At the r2SCAN level, Al5SiTi2 in P-4m2 shows a calculated band gap of 0.0 eV.
According to HSE06, Zn3TeSe2 in P3m1 has a calculated band gap of 1.4 eV.
According to HSE06, CsLiO4W in Cc has a calculated band gap of 6.3 eV.
At the r2SCAN level, ordered Cd0.4Zn0.6Se0.6S0.4 in P21 shows a calculated band gap of 1.7 eV.
At the HSE06 level, Ca2HfO13Si3Y2 in P-1 shows a calculated band gap of 6.7 eV.
According to DD-r²SCANH with spin-orbit coupling, pyrite-type GeN2 has a calculated band gap of 4.1 eV.
According to r2SCAN, Ti2Pt2AlSb in I-42d has a calculated band gap of 0.9 eV.
According to HSE06, Ca2O7Sb2 in Fd-3m has a calculated band gap of 1.5 eV. When Ca2O7Sb2 (Imma) is measured, the optical gap is 4.5 eV (from a Tauc plot, at an unstated temperature, by diffuse reflectance, on a powder).
At the G0W0 with spin-orbit coupling level, Ag2MgTe2 in P-3m1 shows a calculated band gap of 1.4 eV.
At the HSE06 level, Ca9Li2Ni4O32PbSi8 in P1 shows a calculated band gap of 2.6 eV.
At the HSE06 level, Mg2SnGeN4 in Pmn21 shows a calculated band gap of 2.8 eV.
According to HSE06, As15Ga15MnSe in Cm has a calculated band gap of 0.0 eV.
According to rev-vdW-DF2, arsenopyrite-type RhSb2 has a calculated band gap of 0.0 eV.
At the HSE06 level, HfRb2Te3 in C2/m shows a calculated band gap of 2.1 eV.
At the HSE06 level, Ge2N11Nd3Si4 in P4bm (remark: 4f levels left out) shows a calculated band gap of 4.0 eV.
According to HSE06, Dy9Y6H4O15F11 in Cm (remark: 4f levels left out) has a calculated band gap of 5.6 eV.
According to HSE06, ordered Ga0.5Al1.5Te3 in P1 has a calculated band gap of 1.7 eV.
At the r2SCAN level, LaPd6Y in P4/mmm shows a calculated band gap of 0.0 eV.
At the r²SCAN+rVV10 level, AuCs in Fm-3m shows a calculated band gap of 2.1 eV. Experimentally, AuCs (CsCl type, Pm-3m) has an optical gap of 2.6 eV (298 K).
According to HSE06, spinel Co3O4 has a calculated band gap of 3.5 eV.
According to HSE06, ordered In0.5Ga0.5AlO3 in C2/c has a calculated band gap of 3.6 eV.
According to HSE06, Cl2I4Na2Th in P42/mnm has a calculated band gap of 3.9 eV.
According to GW (G0W0 from r²SCAN), AlBiCaO6Ti in R3 (start: r²SCAN) has a calculated band gap of 4.8 eV.
At the r²SCAN+rVV10 level, F4O4TeZn3 in P2/m shows a calculated band gap of 1.9 eV.